W2S3Se in Cm, monoclinic
functional: PET-OMAD-S+D3(BJ) (machine-learned potential)
atomic volume: 17 Å³ per atom

GaAlN2 (gallium aluminum nitride) in Pmn21, orthorhombic
functional: PBEsol
atomic volume: 11 Å³ per atom

Sm in P63/mmc, hexagonal
functional: SevenNet-l3i5 (machine-learned potential)
atomic volume: 34 Å³ per atom
experiment: volume 33.79 Å³/atom (diffraction)

SnGe (tin germanide) in F-43m, cubic
functional: PBE
atomic volume: 30 Å³ per atom

Zr-Sc-Ag-Hg compound ZrScAg3Hg3 in Pm, monoclinic
functional: MACE-MPA-0 (machine-learned potential)
atomic volume: 20 Å³ per atom

Bi2Te3 in R-3m
functional: PET-OMat-S+D3(BJ) (machine-learned potential)
atomic volume: 34 Å³ per atom
experiment: volume 33.95 Å³/atom (diffraction)

SnSiO4 in P-421m, tetragonal
functional: PET-MAD-S 1.6 (machine-learned potential)
atomic volume: 10 Å³ per atom

CoRuNi3Si10 (cobalt ruthenium nickel silicide) in Imm2, orthorhombic
functional: GFN1-xTB (tight binding)
atomic volume: 15 Å³ per atom

Bi2O2Se in I4/mmm
functional: PET-MAD-S 1.6+D3(BJ) (machine-learned potential)
atomic volume: 18 Å³ per atom
experiment: volume 18.49 Å³/atom (diffraction)

Mg2Zn2Cd2SSe5 in P3m1, trigonal
functional: PBE
atomic volume: 26 Å³ per atom

Y-Sc-Pt-Bi compound YSc3Pt4Bi4 in P-43m, cubic
functional: PET-OMat-S (machine-learned potential)
atomic volume: 24 Å³ per atom

rhombohedral BiAlO3 in R3c, rhombohedral
functional: PBEsol
atomic volume: 11 Å³ per atom

CdCl2 (cadmium chloride) in Pnnm, orthorhombic
functional: r²SCAN
atomic volume: 25 Å³ per atom
experiment: CdCl2 (R-3m): volume 24.94 Å³/atom (diffraction)

CaAgP in P-62m
functional: PET-MAD-S 1.6+D3(BJ) (machine-learned potential)
atomic volume: 19 Å³ per atom
experiment: volume 19.93 Å³/atom (diffraction)

Ti2TaNiPd2Ge3 in Amm2, orthorhombic
functional: PET-OMat-S (machine-learned potential)
atomic volume: 15 Å³ per atom

AlGaAs2 (aluminum gallium arsenide) in Cm, monoclinic
functional: LDA
atomic volume: 22 Å³ per atom

Sn2GeSi5 in Pm, monoclinic
functional: LDA
atomic volume: 23 Å³ per atom

Sn2GeSi in C2/m, monoclinic
functional: PBE
atomic volume: 29 Å³ per atom

HfVN2 in Pmmn
functional: PBE
atomic volume: 10 Å³ per atom

α-TiPt
functional: EAM (force field)
atomic volume: 16 Å³ per atom
experiment: TiPt (Pm-3m): volume 16.26 Å³/atom (diffraction)

GeCSn14 in F-43m, cubic
functional: PET-MAD-S 1.6 (machine-learned potential)
atomic volume: 32 Å³ per atom

AuGa2 in Fm-3m
functional: PBEsol
atomic volume: 19 Å³ per atom
experiment: volume 18.57 Å³/atom (diffraction)

Fe-Co-Ni compound FeCoNi in P2/m, monoclinic
functional: PBE
atomic volume: 11 Å³ per atom

In2AlSbAs2 in P3m1
functional: PBEsol
atomic volume: 28 Å³ per atom

Ba2ZrHfO6 (barium zirconium hafnium oxide) in P4/mmm, tetragonal
functional: PBEsol
atomic volume: 14 Å³ per atom

WSeTe in Imm2, orthorhombic
functional: rev-vdW-DF2
atomic volume: 23 Å³ per atom

bcc Fe in Im-3m
functional: AM05
atomic volume: 11 Å³ per atom
experiment: volume 11.77 Å³/atom (300 K, diffraction)

In-Sn compound InSn in C2/m, monoclinic
functional: PET-OMat-S (machine-learned potential)
atomic volume: 28 Å³ per atom

RbLaSi4 (rubidium lanthanum silicide) in C2221, orthorhombic
functional: PBEsol
atomic volume: 23 Å³ per atom

NiNbO4 (nickel niobium oxide) in P2/c, monoclinic
functional: PBEsol
atomic volume: 10 Å³ per atom

Ti2Ni2SiGe in Pmn21, orthorhombic
functional: LDA
atomic volume: 13 Å³ per atom

Fe-Pt-Ni compound FePt2Ni in Pmmm, orthorhombic
functional: PBEsol
atomic volume: 13 Å³ per atom